Computed values

| Formula | Space group | System | Method | Remark | Result | lab value |
|---|---|---|---|---|---|---|
| MoW₃Se₆Te₂ | - | isolated sheet, in-plane uniaxial ε = -1%, ⊥ shortest lattice translation | HSE06@PBE | doubtful | ionization potential 4.89 eV | - |
| tetragonal Fe₆CoPt | P4/mmm, No. 123 | (100) in-plane biaxial strain of +0.8% | DFT (PBEsol) | - | volume 11.9 Å³/atom | - |
| rhombohedral CdZnO₂ | R3m, No. 160 | (101̄0) in-plane biaxial strain of +1.5% | DFT (PBE) | - | lattice constant c 17.43 Å; density 5.952 g/cm³; mean distance to the nearest neighbour 2.049 Å; shortest distance from Zn to its first shell of neighbours 1.973 Å; longest distance from Zn to its first shell of neighbours 2.076 Å; strain normal to the (10-10) plane -1.826 % | - |
| InGa5Te6 | Cm | - | DFT-LDA | doubtful: the gap is so narrow that the bands may be inverted | electron effective mass 0.25 m_e | - |
| chalcopyrite MgSiN₂ | I4̄2d, No. 122 | (001) plane strained biaxially by +2.25%, remaining dimensions unchanged | DFT (PBE) | - | static dielectric constant 9.9 | unstrained MgSiN2 (Pna21): static permittivity = 10 (powder) |
| trigonal W₂MoS₄Se₂ | P3m1, No. 156 | [0001] axis strained uniaxially by -2% | PET-OMat-S+D3(BJ) (machine-learned potential) | - | volume 18.0 Å³/atom | - |
| monoclinic Ga₃Al₅N₃As₅ | Cm, No. 8 | (100) in-plane biaxial strain of +1.5% | DFT (PBEsol) | - | volume 18.8 Å³/atom | - |
| monoclinic NaLiMn₃O₆ | C2, No. 5 | - | r²SCAN+rVV10 | - | largest spin moment on one atom 3.656 μB | - |
| tetragonal Ba₂ZrTiO₆ | P4/mmm, No. 123 | [001] axis strained uniaxially by +1.6% | rigid-ion Morse (force field) | - | energy relative to the unstrained cell 2.601 meV/atom; uniaxial stress, positive in tension 3.675 GPa | - |
| orthorhombic GdMnGe₂O₇ | Cmme, No. 67 | - | PBE+U | - | largest spin moment on one atom 6.840 μB | - |
| In4SiO8 | C2/m | - | MACE-MPA-0 (machine-learned potential) | without LO-TO splitting | highest zone-center phonon 847 cm-1 | - |
| hexagonal WZrS₂Te₂ | P6̄m2, No. 187 | - | PBE+D3(BJ) | - | density of states within about 0.2 eV of the Fermi level 0.516 states/eV per atom | - |
| tetragonal NaReS₄ | I4₁/amd, No. 141 | - | PBE0@PBE | - | theoretical band gap 1.81 eV | - |
| hexagonal TaSiC₂ | P6₃mc, No. 186 | - | DFT (PBEsol) | - | density of states within about 0.2 eV of the Fermi level 0.342 states/eV per atom | - |
| InSbTe3 | - | sheet, +2% uniaxial strain along a shortest lattice vector | PW91 | - | theoretical band gap 0.34 eV | - |
| Fe3Sn | Fm-3m | - | DFT (PBEsol) | - | bulk modulus 172 GPa | - |